Calculated properties

1. Li2CoSiO4 (Pc): PET-OMat, Reuss's bound at 300 K (on a structure that the potential relaxed and DFT didn't) bulk modulus in the Reuss approximation at 300 K computed with a machine-learned force field 78 GPa
2. mcconnellite (CuCrO2): a learned potential, Reuss's bound at 300 K, on a structure that the potential relaxed and DFT didn't bulk modulus in the Reuss approximation at 300 K computed with a machine-learned force field 158.6 GPa [experiment: bulk modulus 156.7 GPa (powder, high-pressure X-ray diffraction)]
3. Gd2Mn2I (P63/mmc): PET-OMat, Reuss's bound at 300 K (on a structure that the potential relaxed and DFT didn't) bulk modulus in the Reuss approximation at 300 K computed with a machine-learned force field 45 GPa
4. LaYSi2O7 (C2): PET-MAD, Reuss's bound at 300 K (on a structure that the potential relaxed and DFT didn't) bulk modulus in the Reuss approximation at 300 K computed with a machine-learned force field 118 GPa
5. CeTcFeB6 (Imm2): PET-OMat, Reuss's bound at 300 K, on a structure that the potential relaxed and DFT didn't bulk modulus in the Reuss approximation at 300 K computed with a machine-learned force field 231.9 GPa
6. Cr2ReO6 (P42/mnm): PET-OMat, Reuss's bound at 300 K, on a structure that the potential relaxed and DFT didn't bulk modulus in the Reuss approximation at 300 K computed with a machine-learned force field 191.4 GPa
7. ScFeGe (P-62m): PET-OMat, Reuss's bound at 300 K, on a structure that the potential relaxed and DFT didn't bulk modulus in the Reuss approximation at 300 K computed with a machine-learned force field 102.8 GPa
8. KLaCo4P4 (P4/mmm): PET-OMat, Reuss's bound at 300 K (on a structure that the potential relaxed and DFT didn't) bulk modulus in the Reuss approximation at 300 K computed with a machine-learned force field 55 GPa
9. Rb5I3BrCl (R3m): a learned potential, Reuss's bound at 300 K, on a structure that the potential relaxed and DFT didn't bulk modulus in the Reuss approximation at 300 K computed with a machine-learned force field 12 GPa
10. delafossite CuCoO2: PET-OMAD, Reuss's bound at 300 K (on a structure that the potential relaxed and DFT didn't) bulk modulus in the Reuss approximation at 300 K computed with a machine-learned force field 183 GPa
11. monoclinic FePO4 (P21/c): a learned potential, Reuss's bound at 300 K, on a structure that the potential relaxed and DFT didn't bulk modulus in the Reuss approximation at 300 K computed with a machine-learned force field 52.1 GPa [experiment: FePO4 (P3121): bulk modulus 24.2 GPa (high-pressure neutron powder diffraction)]
12. LiBO2 (Pna21): PET-OMAD, Reuss's bound at 300 K (on a structure that the potential relaxed and DFT didn't) bulk modulus in the Reuss approximation at 300 K computed with a machine-learned force field 145 GPa
13. BaTa2O6 (P4/mmm): PET-OMAD, Reuss's bound at 300 K (on a structure that the potential relaxed and DFT didn't) bulk modulus in the Reuss approximation at 300 K computed with a machine-learned force field 194 GPa
14. CrAsO4 (P-421m): PET-OMat, Reuss's bound at 300 K (on a structure that the potential relaxed and DFT didn't) bulk modulus in the Reuss approximation at 300 K computed with a machine-learned force field 171 GPa
15. NaBaTa2O6 (Fm-3m): a learned potential, Reuss's bound at 300 K, on a structure that the potential relaxed and DFT didn't bulk modulus in the Reuss approximation at 300 K computed with a machine-learned force field 202.8 GPa
16. Fe2O3 (C2): a learned potential, Reuss's bound at 300 K, on a structure that the potential relaxed and DFT didn't bulk modulus in the Reuss approximation at 300 K computed with a machine-learned force field 174 GPa [experiment: Fe2O3 (hematite, R-3c): bulk modulus 199 GPa (diamond-anvil powder XRD)]
17. NbO (Pm-3m): PET-OMAD, Reuss's bound at 300 K (on a structure that the potential relaxed and DFT didn't) bulk modulus in the Reuss approximation at 300 K computed with a machine-learned force field 229 GPa
18. PbSb2O6-type SrSb2O6 (P-31m): PET-OMAD, Reuss's bound at 300 K (on a structure that the potential relaxed and DFT didn't) bulk modulus in the Reuss approximation at 300 K computed with a machine-learned force field 79 GPa
19. Zn2Mn3O5 (Cm): PET-OMat, Reuss's bound at 300 K, on a structure that the potential relaxed and DFT didn't bulk modulus in the Reuss approximation at 300 K computed with a machine-learned force field 108.4 GPa
20. Cs3NaPb8O18 (R-3m): a learned potential, Reuss's bound at 300 K, on a structure that the potential relaxed and DFT didn't bulk modulus in the Reuss approximation at 300 K computed with a machine-learned force field 32.9 GPa
21. Na3MoRh2As3 (P21/m): PET-OMAD, Reuss's bound at 300 K (on a structure that the potential relaxed and DFT didn't) bulk modulus in the Reuss approximation at 300 K computed with a machine-learned force field 39 GPa
22. MoSbO5F (Cc): PET-OMAD, Reuss's bound at 300 K (on a structure that the potential relaxed and DFT didn't) bulk modulus in the Reuss approximation at 300 K computed with a machine-learned force field 74 GPa
23. zircon-type TaBO4: PET-OMAD, Reuss's bound at 300 K (on a structure that the potential relaxed and DFT didn't) bulk modulus in the Reuss approximation at 300 K computed with a machine-learned force field 269 GPa
24. LuTh2H6 (I4/mmm): PET-MAD, Reuss's bound at 300 K (on a structure that the potential relaxed and DFT didn't) bulk modulus in the Reuss approximation at 300 K computed with a machine-learned force field 74 GPa
25. LiNi2H3 (C2/c): a learned potential, Reuss's bound at 300 K, on a structure that the potential relaxed and DFT didn't bulk modulus in the Reuss approximation at 300 K computed with a machine-learned force field 97.3 GPa
26. RbKPtC2 (P21/m): a learned potential, Reuss's bound at 300 K, on a structure that the potential relaxed and DFT didn't bulk modulus in the Reuss approximation at 300 K computed with a machine-learned force field 27.8 GPa
27. CoGaAl2O6 (R3): PET-OMAD, Reuss's bound at 300 K (on a structure that the potential relaxed and DFT didn't) bulk modulus in the Reuss approximation at 300 K computed with a machine-learned force field 228 GPa
28. TaSbO4F2 (Ima2): PET-OMAD, Reuss's bound at 300 K (on a structure that the potential relaxed and DFT didn't) bulk modulus in the Reuss approximation at 300 K computed with a machine-learned force field 77 GPa
29. magnesiochromite (MgCr2O4): PET-OMat, Reuss's bound at 300 K, on a structure that the potential relaxed and DFT didn't bulk modulus in the Reuss approximation at 300 K computed with a machine-learned force field 158.6 GPa [experiment: bulk modulus 189 GPa (spinel)]
30. Mn5O8(OH)2 (Cm): PET-OMat, Reuss's bound at 300 K (on a structure that the potential relaxed and DFT didn't) bulk modulus in the Reuss approximation at 300 K computed with a machine-learned force field 127 GPa
31. CoNbO4 (C2/m): PET-OMAD, Reuss's bound at 300 K (on a structure that the potential relaxed and DFT didn't) bulk modulus in the Reuss approximation at 300 K computed with a machine-learned force field 184 GPa
32. ScF3 (Fd-3m): PET-OMAD, Reuss's bound at 300 K (on a structure that the potential relaxed and DFT didn't) bulk modulus in the Reuss approximation at 300 K computed with a machine-learned force field 47 GPa [experiment: ScF3 (Pm-3m): bulk modulus 60 GPa (powder, high-pressure diffraction in silicone oil)]